Calculations on BiCoTi6 (Pm-3) (at 6 GPa) with DFT-r2SCAN yield a cell volume per atom of 15.8 Å^3/atom.
Calculations on CsBrF6 (R-3m) (-3% uniaxial strain along [0001]) with DFT-r2SCAN yield a cell volume per atom of 18.2 Å^3/atom. Experiment gives unstrained CsBrF6 (R-3) a volume of 17.48 Å³/atom (diffraction).